Simulation summary

BEEF-vdW gives C5 Si3 Zr2 (I-4m2, no. 119) a cell volume per atom of 13 Å3/atom.
BEEF-vdW predicts that Cd1 Mg1 Zn2 (I4/mmm, no. 139) has a calculated energy band gap of 0.0 eV.
PBEsol gives Ag1 Al2 Li1 (P4/mmm, no. 123) a basal-plane ρλ of 11.14 10⁻¹⁶ Ω m² and a ρλ product along [001] of 17.31 10⁻¹⁶ Ω m².
r2SCAN gives Ba1 Ga2 In1 Zn1 (Imm2, no. 44) an intrinsic resistivity at 300 K of 22 μΩ·cm.
r2SCAN gives Hf1 Pt1 S8 Sn2 (C2/m, no. 12) (remark: without LO-TO splitting) a top zone-centre optical mode of 341 cm-1.
Experiment gives YVO4 (I41/amd) a band gap of 3.78 eV (optical absorption). HSE06 gives scheelite-type yttrium orthovanadate a calculated energy band gap of 4.4 eV.
r2SCAN gives Ga3 In1 N1 Sb3 (P3m1, no. 156) a formation energy per atom of 0.1 eV atom⁻¹.
HSE06 gives As1 Ga1 In1 P1 (Pmm2, no. 25) (remark: doubtful: it includes the strain energy of another functional's geometry) a formation energy per atom of -0.4 eV atom⁻¹.
HSE06 gives Ag2 Mn1 (P4/nmm, no. 129) (keeping the TiAg2 lattice) (remark: doubtful) a minimum optical phonon frequency ω_min at the Γ point (imaginary modes negative) of 54.79 cm-1.
r2SCAN predicts that C1 Ge2 Pb1 Si2 (P3m1, no. 156) (biaxial ε∥ = +3%, (11-20) plane) (remark: without LO-TO splitting) has a top zone-centre optical mode of 694 cm-1.
PBEsol gives Nb3 Ta4 (P6/mmm, no. 191) a cell volume per atom of 18 Å3/atom.
PBEsol gives Al6 B1 Ga1 N8 (F-43m, no. 216) (pressure: 6 GPa) a minimum optical phonon frequency ω_min at the Γ point (imaginary modes negative) of 180.2 cm-1, a lattice thermal conductivity (κxx + κyy + κzz)/3 at 300 K of 58.63 W/m·K and an isotropic average of the lattice thermal conductivity tensor at 300 K in the absence of isotopic disorder of 60.62 W/m·K.
HSE06 predicts that Ca4 Ir1 La4 Ru1 (I4/mmm, no. 139) (biaxial ε∥ = +1%, (001) plane) has a minimum optical phonon frequency ω_min at the Γ point (imaginary modes negative) of -48.87 cm-1.
Measurements on Bi2SeO5 (Aem2) find a volume of 15.91 Å³/atom (293 K, diffraction). r²SCAN+rVV10 predicts that alpha-Bi2SeO5 (Aem2) has a cell volume per atom of 16 Å3/atom.
PET-OMAD-S (machine-learned potential) gives LaRuGa5 (P4/mmm) an elastic modulus C44 of 53.91 GPa, a Poisson's ratio (Hill) of 0.264, a longitudinal sound speed in the polycrystalline material of 4.547 km s⁻¹, a transverse acoustic velocity vT in polycrystalline form of 2.575 km s⁻¹ and a θD^el of 320.4 K.
r2SCAN gives Ta3Mo5 (Im-3m) a density of 12.96 g/cc, a nearest-neighbor distance averaged over all atoms of 2.771 Å, a cell parameter a of 6.400 Å and an average distance from the Ta site to its 8 nearest neighbors of 2.771 Å.